PtPdNi2 in Cmmm by r2SCAN => average volume per atom 13 Å3/atom
N₂SeS₂O₂ in #15, at p = 1.5 GPa by rVV10 => average volume per atom 16 Å3/atom
CsAuTe2Se in C2/c by PBEsol => average volume per atom 34 Å3/atom
TaHfCN in #51 by OFR2 => average volume per atom 11 Å3/atom
La2SeSCl2 in Pmn21 by optB88-vdW => average volume per atom 25 Å3/atom
Cs2S in Fm-3m by r²SCAN+D3(BJ) => average volume per atom 44 Å3/atom; vs measured: Cs2S (Pnma): volume = 39.93 Å³/atom (diffraction)
Cu₂GeS₃ in #44, [001] axis strained uniaxially by -1.2% by HSE06 => average volume per atom 19 Å3/atom
ordered Sr₃Si₀.₅Ge₀.₅O in #44 by HSE06 => average volume per atom 26 Å3/atom